Simulation summary

## AuLa$_{2}$O$_{6}$Pd (space group R$\bar{3}$)
DFT-PBEsol results
volume: 13.2 A^3/atom

## BaBiNaZn (space group F$\bar{4}$3m)
AM05 results
volume: 31.7 A^3/atom

## CuInS$_{3}$Sr (space group Cmcm), uniaxial strain ∥ [001]: -0.5%
DFT-r2SCAN results
volume: 20.8 A^3/atom

## cubic perovskite O$_{3}$SrV
DFT (LDA) results
remark: doubtful
volume: 10.8 A^3/atom
measured: volume 11.35 Å³/atom (diffraction)

## TlLaIn2Cl6 (space group R3)
MACE-MPA-0 (machine-learned potential) results
volume: 38.0 A^3/atom

## C$_{4}$H$_{10}$N$_{4}$S$_{2}$ (space group P2$_{1}$/c)
SevenNet-0+D3(BJ) (machine-learned potential) results
volume: 9.5 A^3/atom

## Al$_{5}$Te$_{6}$ (space group C2/m)
MACE-MPA-0 (machine-learned potential) results
volume: 26.2 A^3/atom

## dicobalt silicide (space group P6$_{3}$/mmc)
SevenNet-0 (machine-learned potential) results
volume: 10.6 A^3/atom
measured: Co2Si (Pnma): volume 10.89 Å³/atom (diffraction)

## BrHSeSn (space group R3m)
vdW-DF2 results
volume: 23.2 A^3/atom

## CaO$_{12}$Zn$_{7}$ (space group Im$\bar{3}$), +3% biaxial strain parallel to (001)
DFT-PBEsol results
volume: 10.5 A^3/atom

## C20H16Br2 (space group P-1), at 6 GPa
PET-OMat-S+D3(BJ) (machine-learned potential) results
volume: 8.1 A^3/atom
measured: C20H16Br2 (P-1) at ambient pressure: volume 10.60 Å³/atom (133 K, diffraction)

## ζ-Ta4C3 (space group R-3m)
r2SCAN+rVV10 results
volume: 12.2 A^3/atom

## NaO$_{8}$V$_{3}$Y (space group P3m1)
PBE+U results
volume: 12.2 A^3/atom

## FeIr$_{3}$Ta$_{2}$ (space group Cmmm)
PET-OMat-S (machine-learned potential) results
volume: 14.9 A^3/atom

## AsC$_{2}$Fe$_{4}$Se (space group P$\bar{6}$m2)
DFT-r2SCAN results
volume: 11.4 A^3/atom

## Al$_{4}$BaCaSe$_{4}$Te$_{4}$ (space group C222), uniaxial strain ∥ [010]: -0.75%
DFT-r2SCAN results
volume: 31.0 A^3/atom

## MgPd2 (space group Pnma)
DFT-HSE06 results
volume: 15.4 A^3/atom

## Al$_{3}$As$_{3}$Ga$_{4}$P$_{4}$ (space group R3m)
PET-OMAD-S (machine-learned potential) results
volume: 21.3 A^3/atom

## CSiTiW (space group R3m), -2.4% biaxial strain parallel to (0001)
DFT-PBEsol results
volume: 12.5 A^3/atom

## GaLuO$_{3}$ (space group Imma)
SevenNet-0+D3(BJ) (machine-learned potential) results
volume: 10.9 A^3/atom

## La4Zn4SiGe3 (space group C2)
HSE12 results
volume: 23.0 A^3/atom

## C4H7BrINS2 (space group Cc), at 6 GPa
r2SCAN+D3(BJ) results
volume: 11.2 A^3/atom
measured: C4H7BrINS2 (Cc) at ambient pressure: volume 14.56 Å³/atom (293 K, diffraction)

## Al$_{2}$As$_{3}$B$_{4}$PSb$_{2}$ (space group Cm), uniaxial strain ∥ [010]: +3%
PET-OMat-S (machine-learned potential) results
volume: 18.6 A^3/atom

## trinickel aluminide (space group Cmmm)
DFT-r2SCAN results
volume: 11.0 A^3/atom